Compound & Symmetry & System & Theory & Remark & Result & experiment \\
\hline
Ca3CoRhO6 & C2/c & - & r2SCAN+U & - & incompressibility 127 GPa & - \\
Cu4CaP2 & P4_2/mnm & selenium interstitial (Se(i)) & DFT (r2SCAN) & with the framework broken & Se binding energy (one added atom) -2.30 eV & - \\
fluorite-type CoSi2 & Fm-3m & dilute In solute & DFT (r2SCAN) & - & indium heat of solution 1.87 eV; E_sol(In) at the solubility limit 1.87 eV; In solute misfit volume ΔV 10.6 Å3; binding energy of the indium–vacancy complex 0.91 eV & - \\
MoTiB & Cmcm & - & r2SCAN+rVV10 & - & cell volume per atom 12 Å³ per atom & - \\
InMo6Se4S4 & P1 & - & DFT (r2SCAN) & - & E_f -0.7 eV atom⁻¹ & - \\
In5Cu2Zr4 & C2/m & - & DFT (r2SCAN) & - & cell volume per atom 21 Å³ per atom & - \\
Ca3Pd7B2 & R-3m & (0001) surface & RPBE & - & RPBE ΔE_ads(*H) -0.39 eV & - \\
GaAgTi4C2 & P-6m2 & - & DFT (r2SCAN) & - & theoretical density 5.89 g/cm^3; energy relative to competing phases 50 meV atom⁻¹; E_coh 5.65 eV atom⁻¹; density of states at the Fermi energy 0.47 per eV per atom & - \\
Mg2HfIr3 & Cmmm & - & DFT (r2SCAN) & - & E_f -0.7 eV atom⁻¹ & - \\
GeSb2Te4 & R3m & - & hybrid DFT (HSE06) & - & computed VBM–CBM gap 0.4 eV & - \\
HfPt7Ba8Te8O48 & P312 & - & r2SCANh & - & E_f -1.7 eV atom⁻¹ & - \\
ordered AgGaTe0.125Se0.875S & P1 & - & r2SCANh & - & computed VBM–CBM gap 1.8 eV & - \\
Th2SbN2 & I4/mmm & - & DFT (r2SCAN) & - & modulus of elasticity in shear 38 GPa; E 97 GPa & - \\
RuSc3C4 & Immm & (001) surface & r2SCAN+rVV10 & - & E_vac − EF 2.2 eV & - \\
SrTeO4 & Pbcn & - & DFT (r2SCAN) & - & Wulff shape elongation 1.01; flatness of the Wulff polyhedron 1.156; surface area fraction of the dominant form on the equilibrium crystal shape 38 %; Wulff-shape surface energy Σγ_hkl A_hkl/ΣA_hkl 0.70 J/m2; formation energy E_f of 5 nm NPs -1.875 eV atom⁻¹; Wulff crystal sphericity 0.92 & - \\
VBaKO4 & Pnma & - & the study of doping limits (r2SCAN, against HSE06's band edges) & - & E_CBM − E_pin for n-type doping 0.25 eV; VBM-referenced Fermi energy at the hole-doping limit 1.68 eV; min(n-type doping limit below CBM, p-type doping limit above VBM) 0.25 eV & - \\
PdSrF4 & I4/mcm & - & r2SCAN+rVV10 & - & theoretical density 5.03 g/cm^3; energy relative to competing phases -2 meV atom⁻¹; E_coh 4.51 eV atom⁻¹ & density = 5 g/cm³ (KBrF4 type, X-ray) \\
Bi2O2Se & I4/mmm & - & r2SCAN+rVV10 & - & theoretical density 9.55 g/cm^3; energy relative to competing phases -69 meV atom⁻¹; E_coh 3.78 eV atom⁻¹ & - \\
ScGaO3 & R-3 & - & hybrid DFT (HSE06) & - & computed VBM–CBM gap 6.2 eV & - \\
Ti2Zr2C3 & C2/m & (001) surface & the study of adsorption in HSE06 (starting from r2SCAN's structures) & - & energy of hydrogen adsorption with the Heyd–Scuseria–Ernzerhof (HSE06) functional -1.50 eV; energy of nitrogen adsorption with the Heyd–Scuseria–Ernzerhof (HSE06) functional -2.53 eV; E_ads(H) − E_ads(N) (HSE06) 1.03 eV & - \\
BaSiO3 & R-3m & fluorine interstitial (F(i)) & r2SCAN, against HSE06's band edges & - & donor ionisation energy (EC − ED) 3.50 eV; acceptor level above the VBM 1.81 eV; deepest defect level measured from the nearest band edge 1.81 eV & - \\
GdP5 & P2_1/m & - & DFT (r2SCAN) & - & E_f -0.6 eV atom⁻¹ & - \\
rock-salt YSb & - & - & r2SCAN+rVV10 & - & E_f -1.4 eV atom⁻¹ & formation enthalpy = -249.3 kJ/mol (powder, high-temperature direct synthesis calorimetry) \\
CaTlF3 & R3m & - & DFT (r2SCAN) & - & incompressibility 49 GPa & - \\
Ga2Hf5N3 & R-3m & (0001) surface & the study of adsorption in HSE06 (starting from r2SCAN's structures) & - & adsorption energy E_ads of CO calculated with the HSE06 hybrid functional -2.786 eV & - \\
Au8VO32As7 & C2 & - & hybrid DFT (HSE06) & - & computed VBM–CBM gap 3.3 eV & - \\
FeCaP & P4/nmm & - & DFT (r2SCAN) & - & modulus of elasticity in shear 55 GPa; E 132 GPa & - \\
CoNb15B16 & Cmm2 & - & DFT (r2SCAN) & - & modulus of elasticity in shear 196 GPa; E 471 GPa & - \\
CrY2SbO7 & Imma & - & hybrid DFT (HSE06) & - & computed minimum vertical gap between the valence and conduction bands 4.06 eV; theoretical density 5.86 g/cm^3; energy relative to competing phases -11 meV atom⁻¹ & - \\
Ti5Ga2N3 & R-3m & neutral vacant nitrogen site (VN) & DFT (r2SCAN) & - & M_tot(with vacancy) − M_tot(pristine) 0.00 Bohr magnetons & - \\
Ru8NiSr7F48 & P1 & - & DFT (r2SCAN) & - & cell volume per atom 13 Å³ per atom & - \\
GeO2 & Ibam & face: (1 1 0) & r2SCAN, with faces that a learned potential relaxed and DFT didn't & - & E_f (5 nm NP, from slabs relaxed by MLIP, not DFT) -1.554 eV atom⁻¹ & - \\